First-principles data

PBEsol gives α-B [R-3m, #166] (-1.6% biaxial strain in the (10-10) plane) a calculated band gap of 1.28 eV. Experimentally, unstrained B (phase not stated) has a band gap of 1.55 eV (298 K).

GW (G0W0 from PBE) gives rock-salt CaS (-0.8% biaxial strain in the (111) plane) a calculated band gap of 4.03 eV. Measurements on unstrained CaS (Fm-3m) find a band gap of 4.4 eV (indirect).

HSE06 gives trigonal ordered Hg0.5Zn0.5S [P3m1, #156] a calculated band gap of 1.52 eV.

HSE06@PBE gives cubic Cs2NaBiCl6 [Fm-3m, #225] a calculated band gap of 4.66 eV. In experiments on Cs2NaBiCl6 (Fm-3m), the optical gap is 3.42 eV (UV-vis absorption).

optB88-vdW gives VTiSi4 [F222] a calculated band gap of 0.00 eV.

PBE gives Ga2AlNAs2 [I-4m2] (+2% biaxial strain in the (001) plane, other dimensions held) a calculated band gap of 0.00 eV.

HSE06@PBE predicts that defect chalcopyrite ZnGa2S4 [I-4] has a calculated band gap of 3.53 eV.

GW (G0W0 from PBEsol) predicts that zinc-blende ZnS has a calculated band gap of 3.35 eV. When ZnS (F-43m) is measured, the band gap is 3.6 eV (sphalerite).

GW (G0W0 from PBE) gives beta-Li3Sb (at 4.5 GPa) a calculated band gap of 1.48 eV. Experimentally, Li3Sb (β, Fm-3m) at ambient pressure has a band gap of 1.25 eV.

revTPSS gives trigonal YAlN2 [P3m1, #156] (at 6 GPa) a calculated band gap of 1.82 eV.

GW (G0W0 from PBEsol) gives zinc-blende BP (-1.5% biaxial strain in the (111) plane) a calculated band gap of 1.77 eV. When unstrained BP (zinc blende, F-43m) is measured, the band gap is 2.0 eV.

HSE06@PBE predicts that tetragonal AlIn2P2As [I-4m2, #119] has a calculated band gap of 1.63 eV.

HSE06 predicts that rhombohedral ordered In0.5Ga0.5N [R3m, #160] (-0.5% uniaxial strain along [0001]) has a calculated band gap of 1.33 eV. Experimentally, In0.5Ga0.5N (alloy, wurtzite, P63mc) has a band gap of 1.75 eV (film, 295 K, optical absorption).

GFN1-xTB (tight binding) predicts that w-BN [P63mc, #186] (+1.6% biaxial strain in the (11-20) plane, other dimensions held) has a calculated band gap of 9.04 eV. Experimentally, unstrained BN (phase not stated) has a band gap of 6.4 eV (300 K, indirect).

PBE0 gives clausthalite (PbSe) (-0.5% biaxial strain in the (111) plane) a calculated band gap of 1.26 eV. In the lab, unstrained PbSe (halite, Fm-3m) shows a band gap of 0.26 eV (298 K).

GFN1-xTB (tight binding) predicts that anatase TiO2 [I41/amd] (+2% biaxial strain in the (001) plane, other dimensions held) has a calculated band gap of 1.72 eV. Experimentally, unstrained TiO2 (anatase, I41/amd) has a band gap of 3.2 eV.